Computed values

At the PBE+D3(BJ) level, ordered Hf₀.₅Zr₀.₅S₁.₅Se₀.₅ [#156] (+1% uniaxial strain along [0001]) shows a lattice constant a of 3.640 Å, a lattice constant c of 11.77 Å, a density of 5.471 g/cm³, a mean distance to the nearest neighbour of 2.568 Å, a shortest distance from S to its first shell of neighbours of 2.543 Å and a longest distance from S to its first shell of neighbours of 2.546 Å. Experimentally, unstrained NiSi (Pnma) has a band gap of 0 eV (a metal, no gap). At the DFT-PBE level, B20 nickel monosilicide (+2.4% uniaxial strain along [001]) shows a calculated band gap of 0.00 eV. At the PBEsol0 level, Ga₄AlNP₄ [#160] shows a calculated band gap of 1.54 eV. At the DFT-HSE06 level, HfSiC2 [P3m1] shows a calculated band gap of 1.58 eV. At the DFT-HSE06 level, tetragonal silicon disulfide [#122] shows a calculated smallest direct gap of 3.989 eV. According to DFT-PBEsol, CsBaClI2 [Pmmm] has a mean electron effective mass of 0.44 electron masses. At the DFT-r2SCAN level, Sn₃Ge₃Se₃TeS₂ [#38] (remark: doubtful: the gap is so narrow that the bands may be crossed or inverted) shows a calculated band gap of 0.14 eV. At the DFT-PBEsol level, ordered Zn₂Sn₀.₅Si₀.₅O₄ [#82] shows a volume of 12.3 Å³ per atom. According to MACE-MPA-0 (machine-learned potential), the Ta-Ru compound TaRu₃ [#221] has a bulk modulus of 259 GPa. In experiments on unstrained LaCrGe3 (P63/mmc), the volume is 19.20 Å³/atom (295 K, diffraction). According to r2SCAN+rVV10, lanthanum chromium germanide (LaCrGe₃) [#194] (-1% biaxial strain in the (0001) plane) (remark: doubtful) has a volume of 19.0 Å³ per atom. At the DFT-PBE level, TiBiLa2O6 [R3] (remark: doubtful) shows a volume of 16.7 Å³ per atom. According to EAM (force field), PdNi2 [P63/mmc] has a volume of 12.9 Å³ per atom.